First-principles data

PET-OMAD-S (machine-learned potential) gives monoclinic GeSi2N4 [Pm, no. 6] (-3% uniaxial strain along [010]) a mean atomic volume of 11 Å^3/atom.

LDA predicts that rhombohedral Co3IrSi8 [R-3m, no. 166] (at 4 GPa) has a mean atomic volume of 13 Å^3/atom.

Measurements on TiPbO3 (P4mm) at ambient pressure find a volume of 12.68 Å³/atom (298 K, diffraction). MACE-MPA-0 (machine-learned potential) predicts that tetragonal TiPbO3 [P4mm, no. 99] (at 7.5 GPa) has a mean atomic volume of 12 Å^3/atom.

PBEsol gives SiGe3O8 [Immm] (+3% biaxial strain in the (001) plane) a mean atomic volume of 9 Å^3/atom.

r2SCAN gives B2 RhAl [Pm-3m] (at 6 GPa) a mean atomic volume of 13 Å^3/atom.

rigid-ion Morse (force field) gives Mg4Zn3O7 [Imm2] (+1% biaxial strain in the (010) plane) a mean atomic volume of 9 Å^3/atom.

r2SCAN+D3(BJ) predicts that orthorhombic Mo3WS8 [Pmm2, no. 25] (+2% biaxial strain in the (010) plane) has a mean atomic volume of 18 Å^3/atom.

PET-MAD-S 1.6 (machine-learned potential) predicts that monoclinic TiZr3N2 [Pm, no. 6] has a mean atomic volume of 15 Å^3/atom.